Simulation summary

olivine-type CaYGaO4 / HSE06 with spin-orbit coupling / calculated electronic band gap: 5.35 eV
eulytine (Bi4Si3O12) / r²SCAN+rVV10 / calculated electronic band gap: 4.55 eV; vs measured: optical gap = 4.35 eV (single crystal, transmission cut-off wavelength)
SrCaSi (Pnma) / HSE06 hybrid DFT / calculated electronic band gap: 0.83 eV
MgSiAsP (I212121) / HSE06 hybrid DFT / calculated electronic band gap: 1.89 eV
Sr6Y2Ga4O15 (P2/c, monoclinic) / G0W0 with spin-orbit coupling / calculated electronic band gap: 6.07 eV
Ag2InBSe4 (I-4, tetragonal) / HSE06 hybrid DFT / calculated electronic band gap: 1.56 eV
Ag3AsS4 (I-42m, tetragonal) / HSE06 hybrid DFT / calculated electronic band gap: 1.60 eV
NiAs-type MnSb / r2SCAN meta-GGA / calculated electronic band gap: 0.00 eV